cubic nickel (Fm-3m, no. 225) / BEEF-vdW / single-crystal elastic constant C33: 256 GPa / single-crystal elastic constant C44: 122 GPa / single-crystal elastic constant C66: 122 GPa; vs expt.: C44 124.7 GPa (single crystal, 293 K, adiabatic)
chalcopyrite ZnSiP2 (I-42d) / LAK / single-crystal elastic constant C33: 150 GPa / single-crystal elastic constant C44: 80.0 GPa / single-crystal elastic constant C66: 76.7 GPa
CuCrO2 (R-3m) / SCAN / single-crystal elastic constant C33: 508 GPa / single-crystal elastic constant C44: 34.5 GPa / single-crystal elastic constant C66: 82.7 GPa; vs expt.: C33 470 GPa (experimental value quoted from Aktas et al.)
rock-salt CsF (Fm-3m) / revPBE+D3 / single-crystal elastic constant C33: 35.7 GPa / single-crystal elastic constant C44: 7.4 GPa / single-crystal elastic constant C66: 7.4 GPa; vs expt.: C44 7.03 GPa (NaCl structure, single crystal, 298 K, adiabatic, ultrasonic)
cubic CABB (Fm-3m, no. 225) / MS2 / single-crystal elastic constant C33: 40.0 GPa / single-crystal elastic constant C44: 7.7 GPa / single-crystal elastic constant C66: 7.7 GPa; vs expt.: C44 10.1 GPa (single crystal, 293 K, Brillouin light scattering)
C15 Fe2Zr / DFT (LDA) / single-crystal elastic constant C33: 276 GPa / single-crystal elastic constant C44: 87.9 GPa / single-crystal elastic constant C66: 87.9 GPa
Tb3Fe5O12 (Ia-3d) / DFT (PBE) / single-crystal elastic constant C33: 236 GPa / single-crystal elastic constant C44: 66.7 GPa / single-crystal elastic constant C66: 66.7 GPa
monoclinic zirconium dioxide (P21/c, no. 14) / r2SCAN0 / single-crystal elastic constant C33: 267 GPa / single-crystal elastic constant C44: 95.8 GPa / single-crystal elastic constant C66: 138 GPa
hexagonal vanadium diboride / rVV10 / single-crystal elastic constant C33: 473 GPa / single-crystal elastic constant C44: 223 GPa / single-crystal elastic constant C66: 278 GPa
cubic CsPbCl3 (Pm-3m) / LAK / single-crystal elastic constant C33: 58.6 GPa / single-crystal elastic constant C44: 4.5 GPa / single-crystal elastic constant C66: 4.5 GPa; vs expt.: C44 5.04 GPa (by ultrasound)
NdPO4 (P21/c) / r2SCAN0 / single-crystal elastic constant C33: 213 GPa / single-crystal elastic constant C44: 60.8 GPa / single-crystal elastic constant C66: 57.4 GPa
A15 V3Ge (Pm-3n) / vdW-DF2 / single-crystal elastic constant C33: 218 GPa / single-crystal elastic constant C44: 32.6 GPa / single-crystal elastic constant C66: 32.6 GPa; vs expt.: C44 72.3 GPa (4.2 K)